Calculated properties

[DFT-r2SCAN] WSSe in P-3m1, 2D sheet, layer count 2: E_vac − E_VBM = 4.72 eV
[HSE06@PBE] half-Heusler lithium zinc arsenide: calculated band-gap energy = 1.33 eV; vs expt.: band gap 1.5 eV (direct)
[PET-MAD-S 1.6 (machine-learned potential)] In5PAs3Sb in R3m: average volume per atom = 29.1 Å³/atom
[DFT-PBEsol] TiSn2S6, 2D sheet: calculated band-gap energy = 0.53 eV
[PBE+D3(BJ)] TaSTe in P-6m2, substitutional nitrogen impurity at the sulfur site (NS), 12.5% N-doped: cell parameter a = 3.352 Å, unit-cell parameter c = 13.05 Å, average distance from the dopant site to its 3 nearest neighbors = 2.044 Å, lattice volume change on a per-atom basis = -1.375 %
[DFT-PBE] ordered W0.5Mo0.5O3 in Amm2, neutral fluorine at an interstitial site (F_i), 32 atoms per supercell: total spin moment per cell = 1.001 Bohr magnetons, highest spin magnetic moment among all atomic sites = 0.426 Bohr magnetons
[DFT-PBE] TaWO4 in Cmmm, (010)-oriented surface, 7.1 Å thick film: mean nearest-neighbor separation = 1.972 Å, film thickness t from the outermost nuclear positions = 7.009 Å, minimum nearest-neighbour distance = 1.883 Å
[WC] BeGeAs2 in R3m, (11-20)-oriented surface, 3.8 Å thick film: E_vac − E_VBM = 5.35 eV
[DFT-PBEsol] ordered Si0.5Ge0.25Sn0.25 in P3m1 (remark: doubtful): average DOS within approximately ±0.4 eV of the Fermi level = 0.093 states/eV per atom
[SevenNet-0 (machine-learned potential)] ordered PdSi0.5Ge0.5 in Pmc21, (010)-oriented surface, 6.2 Å thick film: surface energy σ = 1.24 J/m2
[GLLB-SC] ordered GaSe0.75S0.25, 2D sheet: calculated band-gap energy = 3.55 eV
[DFT-r2SCAN] VWS2Se2, sheet (remark: doubtful): vacuum work function = 5.88 eV
[PET-OMat-S (machine-learned potential)] Ni2Al5 in R-3m, (11-20) surface, 7.1 Å film: surface energy σ = 1.28 J/m2
[DFT-PBEsol] NiCuAl2 in P4/mmm, substitutional silver impurity at the copper site (AgCu), 12.5% Ag-doped: average DOS within approximately ±0.4 eV of the Fermi level = 0.238 states/eV per atom
[DFT-PBE] CsCl-type MgRh in Pm-3m: Fermi velocity averaged over the Fermi surface = 5.766 10⁵ m/s
[DFT-PBEsol] CrTaC2 in R-3m: enthalpy of formation = -0.25 eV/atom
[DFT (LDA)] ZrO2 (zirconium(IV) oxide) in Pca21, (100)-oriented surface, 10.6 Å thick film: calculated direct band gap = 3.579 eV; vs expt.: bulk ZrO2 (monoclinic, P21/c): smallest direct gap 5.3 eV (electron energy loss spectroscopy)
[PET-MAD-S 1.6 (machine-learned potential)] ordered Hf0.5Ti0.5Si2 in F222, neutral titanium monovacancy (VTi), 36-atom cell, chemical potentials of the pure elements: formation energy E_f = 4.41 eV
[DFT-PBE] Sr2Ca2SiGe in Pmn21, (100)-oriented surface, 4.9 Å thick film: E_vac − E_VBM = 0.58 eV
[DFT-PBE] ordered Ta0.25Nb0.75C in P-6m2: average DOS within approximately ±0.4 eV of the Fermi level = 0.391 states/eV per atom
[PBE+D3(BJ)] HfTe2 (hafnium(IV) telluride) in P-3m1, substitutional bismuth impurity at the tellurium site (BiTe), (0001)-oriented, in-plane biaxial strain of -2%, 1 of 18 sites doped: cell parameter a = 3.811 Å, unit-cell parameter c = 6.649 Å, average distance from the dopant site to its 3 nearest neighbors = 2.989 Å, lattice volume change on a per-atom basis = 0.070 %
[DFT-r2SCAN] Ge3C in R3m: average DOS within approximately ±0.4 eV of the Fermi level = 0.128 states/eV per atom
[DFT-PBEsol] Co4AgPd3 in R-3m: net magnetization = 0.98 μ_B/atom
[DFT-r2SCAN] antifluorite Mg2Ge in Fm-3m, neutral Li interstitial, 24-atom cell, Mg-rich (remark: doubtful: it includes the strain energy of another functional's geometry): formation energy E_f = 0.42 eV